How well do first-principles methods describe K3Al2(AsO4)3 (Pna21)?

Volume. Calculations give 16.77 Å³/atom with r²SCAN. In the lab it is 16.60 Å³/atom (100 K, diffraction).